DFT results

TiNbV4 [No. 216] | DFT-r2SCAN | volume 15 Å³ per atom
RbCdLaF6 [P312] | DFT-r2SCAN | volume 21 Å³ per atom
Al4NAsSb2 [No. 160] | DFT-PBEsol | volume 22 Å³ per atom
LuPO4 [No. 125] | MACE-MPA-0 (machine-learned potential) | volume 11 Å³ per atom [expt.: LuPO4 (I41/amd): volume = 11.44 Å³/atom (298 K, diffraction)]
HfAuZn2 [No. 216] | SevenNet-l3i5 (machine-learned potential) | volume 17 Å³ per atom
AlB2N2P [No. 119] | DFT-PBEsol | volume 9 Å³ per atom
NaGaGeSeS3 [No. 1] | DFT-r2SCAN | volume 25 Å³ per atom
RbAsF4 [No. 5] | PET-MAD-S 1.6 (machine-learned potential) | volume 19 Å³ per atom
K2CaCdSb2 [No. 115] | DFT (LDA) | volume 32 Å³ per atom
NiAs-type PtSn, -1.5% biaxial strain in the (0001) plane | PET-OMat-S (machine-learned potential) | volume 20 Å³ per atom [expt.: unstrained PtSn (P63/mmc): volume = 19.81 Å³/atom (diffraction)]
Ag3NO3S [No. 161] | DFT-r2SCAN | volume 14 Å³ per atom [expt.: Ag3NO3S (P213): volume = 15.58 Å³/atom (diffraction)]
MgSi2 [No. 166] | SevenNet-0 (machine-learned potential) | volume 19 Å³ per atom
Ti2Cu3Ga [R-3m] | DFT-r2SCAN | volume 14 Å³ per atom
Cu2Ga3 [P-3m1] | r2SCAN+SOC | volume 15 Å³ per atom
SrMn2NAs [No. 63] | SevenNet-l3i5 (machine-learned potential) | volume 16 Å³ per atom
SrRu2S4O2 [No. 5] | DFT-PBEsol | volume 18 Å³ per atom
HfTi3C4 [Pm-3m] | DFT (LDA) | volume 10 Å³ per atom
CsTlIn2I4 [No. 10], +0.5% uniaxial strain along [010] | DFT-r2SCAN | volume 47 Å³ per atom
Nb4Ta3TiSi4 [C2/m] | r2SCAN+SOC | volume 16 Å³ per atom
Ag3Te2 [No. 99] | SCAN | volume 24 Å³ per atom
Pb3S2Cl2 [C2/m] | DFT (LDA) | volume 29 Å³ per atom
CsRb3Br8 [No. 8] | DFT-PBEsol | volume 41 Å³ per atom
LiFeTi2O6 [No. 146] | DFT-r2SCAN (remark: not the ground state) | volume 10 Å³ per atom
Ti3S5Te [No. 157] | rVV10 | volume 21 Å³ per atom
LiInS2 [No. 156] | DFT-PBEsol | volume 20 Å³ per atom [expt.: LiInS2 (Pna21): volume = 22.43 Å³/atom (diffraction)]
2H-GaAs | DFT (LDA) | volume 22 Å³ per atom [expt.: GaAs (F-43m): volume = 22.59 Å³/atom (diffraction)]
MoNb5N6 [P-62m] | r2SCAN+D3(BJ) | volume 10 Å³ per atom
Sb2S2Te [No. 166], -0.75% biaxial strain in the (0001) plane | optB86b-vdW | volume 27 Å³ per atom
MgPb2Sn2Se5 [No. 160] | HISS | volume 27 Å³ per atom
PbGeTe4 [No. 97] | DFT-PBEsol | volume 30 Å³ per atom
Sr3NiO4 [R-3c] | DFT-PBEsol | volume 15 Å³ per atom
Zr2Ir3Cd2 [No. 166], -2.4% uniaxial strain along [1-100] | DFT-r2SCAN | volume 19 Å³ per atom